Formula & Symmetry & observed & Functional & Result \\
\hline
YAsS & Pnma, no. 62 & - & r²SCAN & atomic volume 21 Å³ per atom \\
Li$_4$Mg$_2$Al$_5$H$_5$ & R$\bar{3}$m, no. 166 & - & r2SCAN+rVV10 & calculated electronic band gap 0.0 eV \\
vanadium dioxide fluoride & Cc, no. 9 & - & r²SCAN & net magnetization 0.0 μ_B/atom \\
C15 YIr2 & Fd-3m & - & GGA-PBEsol & electrical resistivity at 300 K 71 μΩ-cm \\
Na3VO3Se & R3c & - & r2SCAN+rVV10 & formation energy per atom -2.1 eV atom⁻¹ \\
cubic perovskite TlMnCl3 & Pm-3m & - & r2SCAN+rVV10 & net magnetization 0.0 μ_B/atom \\
CuGa$_2$Te$_3$I & Cm, no. 8 & - & r2SCAN+rVV10 & atomic volume 30 Å³ per atom \\
BaAg2Tl & Pmma & - & PBEsol with the coupling to phonons & Sommerfeld constant γ 8.08 mJ/(mol K²) \\
LaIrSiH & P4/nmm, no. 129 & - & r²SCAN & electrical resistivity at 300 K 43 μΩ-cm \\
BaSiH$_2$ & Pnma, no. 62 & - & r²SCAN & electron DOS mass 2.25 m_0; m*$_e$ along the lightest axis 0.17 m_0; electron effective mass in the heaviest direction 4.63 m_0; energy of the next band above the CBM at the same k-point, relative to the CBM 0.26 eV; DOS effective mass m$_d$* for holes 0.56 m_0; effective hole mass m$_h$* along the direction of smallest mass 0.58 m_0 \\
KScTe$_2$ & P3m1, no. 156 & - & r2SCAN+rVV10 & lowest Γ-point optical vibrational wavenumber 62 cm-1; ω$_{max}$(Γ) with LO–TO splitting 249 cm-1 \\
antimony(III) oxide fluoride & P2$_1$2$_1$2$_1$, no. 19 & - & r2SCAN+rVV10 & calculated smallest direct band-gap energy E$_g$,dir 4.03 eV \\
BaAl3Sn & I4mm & - & GGA-PBEsol & theoretical density 4.53 g/cm³; DOS(E$_F$) 0.37 per eV per atom \\
VNiPt & Imm2 & - & r²SCAN & formation energy per atom -0.5 eV atom⁻¹ \\
Cu$_3$PaS$_4$ & P$\bar{4}$3m, no. 215 & - & r²SCAN & calculated electronic band gap 0.5 eV \\
α-bismuth(I) bromide & C2/m, no. 12 & band gap 0.22 eV (infrared absorption at room temperature) & HSE & calculated smallest direct band-gap energy E$_g$,dir 1.08 eV \\
SrPtP & P6$_3$/mmc, no. 194 & - & GGA-PBEsol & electrical resistivity at 300 K 35 μΩ-cm \\
tin rhenium oxide (SnRe2O9) & C2/c, No. 15 & - & a learned potential, on a structure that the potential relaxed and DFT didn't & mean atomic volume of the structure optimised with a machine-learned potential and not with DFT 15.39 Å³ per atom; E$_f$ (MLIP energy and geometry, not DFT-relaxed) -1.569 eV atom⁻¹; MLIP energy above competing phases (MLIP-relaxed structure, no DFT relaxation) 51 meV per atom \\
TlIF$_4$ & I4/mcm, no. 140 & - & HSE & atomic volume 22 Å³ per atom \\
Ca$_2$TiV$_2$F$_{18}$ & P$\bar{1}$, no. 2 & - & r²SCAN & calculated electronic band gap 3.4 eV \\
MgCuAl$_3$Sb$_4$ & P$\bar{4}$3m, no. 215 & - & HSE & calculated smallest direct band-gap energy E$_g$,dir 0.39 eV \\
beryllium titanate & Pmc2$_1$, no. 26 & - & r²SCAN & electronic contribution to the dielectric constant from r2SCAN 3.75 \\
CaMgSn & Pnma, no. 62 & - & r2SCAN+rVV10 & theoretical density 3.80 g/cm³; E$_{hull}$ (compound itself excluded from the hull) -88 meV per atom; crystal binding energy relative to isolated atoms 3.16 eV atom⁻¹; DOS(E$_F$) 0.04 per eV per atom \\
Bi2Hg3Se2Cl8 & C2/m & - & r²SCAN & static dielectric constant κ 18 \\